[WC] pyrite-type PdS2 (Pa-3): theoretical band-gap energy = 0.00 eV [expt.: PdS2 (Pbca): band gap 0.7 eV]
[hybrid DFT (HSE06)] Fe2Zr3Si4 (C2/m), (010) surface, 5.8 Å film: theoretical band-gap energy = 0.00 eV